First-principles data

With PBEsol, we obtain for Hf<sub>2</sub>ZrTiN<sub>4</sub> (space group I4/mmm) a density of states N(E) averaged over approximately E<sub>F</sub> ± 0.2 eV of 0.356 states/eV per atom, a shear modulus (VRH average) of 169.7 GPa, a Young's modulus E in the Hill approximation of 423.7 GPa, an elastic stiffness constant C<sub>11</sub> of 610.7 GPa, an elastic stiffness constant C<sub>12</sub> of 116.6 GPa and an elastic stiffness constant C<sub>13</sub> of 114.8 GPa.
Calculations on ZrNCl (space group R-3m) (at 4.5 GPa) with PET-OMat-S+D3(BJ) (machine-learned potential) yield a volume per atom of 15.9 Å³/atom. Experimentally, ZrNCl (R-3m) at ambient pressure has a volume of 17.29 Å³/atom (diffraction).
With r²SCAN, we obtain for Heusler TiRu<sub>2</sub>Al (space group Fm-3m) a volume per atom of 13.9 Å³/atom.
Calculations on YPt5 (space group P6/mmm) with PBEsol yield a mass density of 16.62 g/cm³, a mean distance to the closest neighbouring atom of 2.720 angstrom, an a-axis length of 5.277 angstrom, a c-axis lattice parameter of 4.410 angstrom and an average distance from the Y site to its 18 nearest neighbors of 3.308 angstrom.